DFT (r2SCAN) predicts that tetragonal As2 B3 Sb1 (I4̄m2) (at 10 GPa) (remark: without LO-TO splitting) has a highest Γ-point phonon frequency of 749 1/cm.
PET-OMat-S (machine-learned potential) gives monoclinic As2 Ba1 (C2/c) (remark: without LO-TO splitting) a highest Γ-point phonon frequency of 128 1/cm.
PET-OMat-S (machine-learned potential) gives Ag3BiS2Te2 (C2) (remark: without LO-TO splitting) a highest Γ-point phonon frequency of 232 1/cm.
SevenNet-0 (machine-learned potential) gives Sr4ZnIn (P4/mmm) (+1.2% uniaxial strain along [001]) (remark: without LO-TO splitting) a highest Γ-point phonon frequency of 86 1/cm.
HSE06+D3 predicts that 2H-tin(IV) sulfide (biaxial ε∥ = +0.8%, (101̄0) plane) (remark: without LO-TO splitting) has a highest Γ-point phonon frequency of 352 1/cm. Measurements on unstrained SnS2 (P-3m1) find a highest zone-centre phonon of 339 cm⁻¹ (single crystal, room-temperature far-infrared reflectivity).
DFT (PBEsol) predicts that silicon-III (biaxial ε∥ = -3%, (001) plane) (remark: without LO-TO splitting) has a highest Γ-point phonon frequency of 496 1/cm. In the lab, unstrained Si (diamond cubic, Fd-3m) shows a highest zone-centre phonon of 520 cm⁻¹ (single crystal, micro-Raman).
DFT (r2SCAN) gives monoclinic aluminium niobate (P2/c) (biaxial ε∥ = +1%, (100) plane) (remark: without LO-TO splitting) a highest Γ-point phonon frequency of 843 1/cm.
PET-MAD-S 1.6 (machine-learned potential) gives trigonal C1 Nb1 Ru1 (P3m1) (remark: without LO-TO splitting) a highest Γ-point phonon frequency of 615 1/cm.